Computed values

tetragonal Pt2Si was studied in optB88-vdW, where its cell volume per atom equals 16 Å³ per atom. As measured, it has a volume of 15.49 Å³/atom (diffraction).
Within r²SCAN+rVV10, tetragonal IrHf4As [P4/mcc, #124] is found to have a cell volume per atom of 19 Å³ per atom.
Within GGA-PBEsol, AuCoS2 [P63/mmc] is found to have a cell volume per atom of 16 Å³ per atom.
Within MACE-MPA-0 (machine-learned potential), orthorhombic SnAg4Au [Amm2, #38] is found to have a cell volume per atom of 19 Å³ per atom.
Heusler GaNi2Ti was studied in GGA-PBEsol, where its cell volume per atom equals 12 Å³ per atom. When it is measured, the volume is 12.71 Å³/atom (diffraction).
monoclinic Ga3AlPd2La2Ge2 [C2, #5] was studied in GGA-PBEsol (remark: doubtful: it relaxed to a cell whose proportions differ from the given one's by over 8%), where its cell volume per atom equals 19 Å³ per atom.
tetragonal ZnMnHg4Mg2Te8 [I-42m, #121] was studied in MACE-MPA-0 (machine-learned potential), where its cell volume per atom equals 35 Å³ per atom.
Within r²SCAN, In3Se4 [C2/m] is found to have a cell volume per atom of 26 Å³ per atom.
Within r²SCAN, tetragonal Ta2ZnCaN2O4 [I-42m, #121] is found to have a cell volume per atom of 12 Å³ per atom.
triclinic Ba4Si2SeS7 [P1, #1] was studied in GGA-PBEsol, where its cell volume per atom equals 26 Å³ per atom.
Within MACE-MPA-0+D3(BJ) (machine-learned potential), monoclinic HgO [C2, #5] is found to have a cell volume per atom of 17 Å³ per atom. Measurements on HgO (Imm2) find a volume of 16.13 Å³/atom (diffraction).
Within PET-OMAD-S (machine-learned potential), orthorhombic IrTa [Pmma, #51] is found to have a cell volume per atom of 16 Å³ per atom. Experiment gives it a volume of 15.47 Å³/atom (diffraction).
Within GGA-PBEsol, MgTaN2 [I41/amd] is found to have a cell volume per atom of 10 Å³ per atom.
Within PET-OMAD-S+D3(BJ) (machine-learned potential), AgAs2 [P21/c] is found to have a cell volume per atom of 21 Å³ per atom.
Within r²SCAN, Sc2NiIn [P4/mmm] is found to have a cell volume per atom of 19 Å³ per atom.
Ti2Ni3Si4 [P-3m1] was studied in GGA-PBEsol, where its cell volume per atom equals 14 Å³ per atom.